With PBEsol, we obtain for rhombohedral Ba2AuCu in R3m, no. 160 (+2.4% uniaxial strain along [1-100]) a volume of 36.3 Å³ per atom.
With rev-vdW-DF2, we obtain for tetragonal HfTe in I41md, no. 109 a volume of 23.8 Å³ per atom.
With PET-OMat-S (machine-learned potential), we obtain for tetragonal Al2B3N5 in I-4m2, no. 119 (at 5 GPa) a volume of 7.5 Å³ per atom.
With TM, we obtain for trigonal K3ClBr2 in P-3m1, no. 164 a volume of 33.3 Å³ per atom.
Calculations on tetragonal V2Cr3 in I4/mmm, no. 139 (+1% biaxial strain in the (110) plane) with HSE06 yield a volume of 11.8 Å³ per atom.
Calculations on CaMgLa2 in Pmm2 with r2SCAN yield a volume of 34.3 Å³ per atom.
With r2SCAN, we obtain for rhombohedral InAl4N2As3 in R3m, no. 160 a volume of 18.5 Å³ per atom.
With HSEsol, we obtain for rhombohedral La2PtAl3 in R-3m, no. 166 a volume of 20.7 Å³ per atom.
Calculations on damiaoite (PtIn2) (+1.5% uniaxial strain along [110]) with MACE-MPA-0 (machine-learned potential) yield a volume of 22.8 Å³ per atom. In the lab, unstrained PtIn2 (Fm-3m) shows a volume of 21.48 Å³/atom (diffraction).
Calculations on Y6BiO12 in R-3 (-0.8% uniaxial strain along [0001]) with r²SCAN+SOC yield a volume of 13.9 Å³ per atom.
With SevenNet-l3i5 (machine-learned potential), we obtain for cubic ScIr2Ga in Fm-3m, no. 225 (-1% biaxial strain in the (110) plane) a volume of 15.3 Å³ per atom.
Calculations on orthorhombic Pb2SnSe3 in Immm, no. 71 with LDA yield a volume of 26.6 Å³ per atom.